DFT results

| Compound | Space group | System | Functional | Remark | Result | measured |
|---|---|---|---|---|---|---|
| Na3Ag3O2I2 | P-4m2 | - | MACE-MPA-0 (machine-learned potential) | - | lowest zone-center optical phonon frequency (negative if imaginary) 51.07 1/cm | - |
| ZrSnSe4 | - | sheet, -1.2% uniaxial strain in its plane, at right angles to a shortest lattice vector | DFT (PBE) | - | calculated band gap Eg 0.00 eV | - |
| BaSrO2 | R-3m | -2.4% biaxial strain in the (11-20) plane | AM05 | - | calculated band gap Eg 2.42 eV | - |
| rhombohedral Sb | R-3m | -1.5% biaxial strain in the (0001) plane | PET-OMAD-S (machine-learned potential) | - | V/N 29.3 Å³ per atom | unstrained Sb (R-3m): volume 29.99 Å³/atom (78 K, diffraction) |
| cubic WRu3 | Pm-3m | - | DFT (PBEsol) | - | N(E) within ~0.2 eV of EF 0.866 states/eV per atom; average electron speed at the Fermi level 5.058 10⁵ m/s; G_Hill 188.3 GPa; Young's modulus (Voigt–Reuss–Hill average) 477.4 GPa; c11 508.6 GPa; c12 259.8 GPa | - |
| tetragonal GaAlP2 | P-4m2 | -1.5% uniaxial strain along [100] | DFT (PBEsol) | - | strain-induced change in total energy 2.026 meV/atom; σ_uniaxial (tensile > 0) -2.047 GPa | - |
| trigonal ZnGeN2 | P3m1 | - | DFT (PBEsol) | - | V/N 11.5 Å³ per atom | ZnGeN2 (Pna21): volume 11.40 Å³/atom (diffraction) |
| hexagonal La2O3 | P-3m1 | - | DFT (PBE) | doubtful | effective mass of electrons 1.53 m_e | - |
| Bi2Te2Se | - | freestanding sheet | r2SCAN+D3(BJ) | - | directionally averaged hole effective mass (harmonic mean) 0.332 m_e | - |
| trigonal GaAl2AsSb2 | P3m1 | -0.75% biaxial strain in the (0001) plane | DFT (PBE) | - | (0001) out-of-plane strain 0.363 % | - |
| rhombohedral Li2BiNbO6 | R3 | - | DFT (PBEsol) | - | effective mass of electrons 0.75 m_e | - |
| tetragonal InAuO | P4/mmm | - | DFT (PBEsol) | - | V/N 17.1 Å³ per atom | - |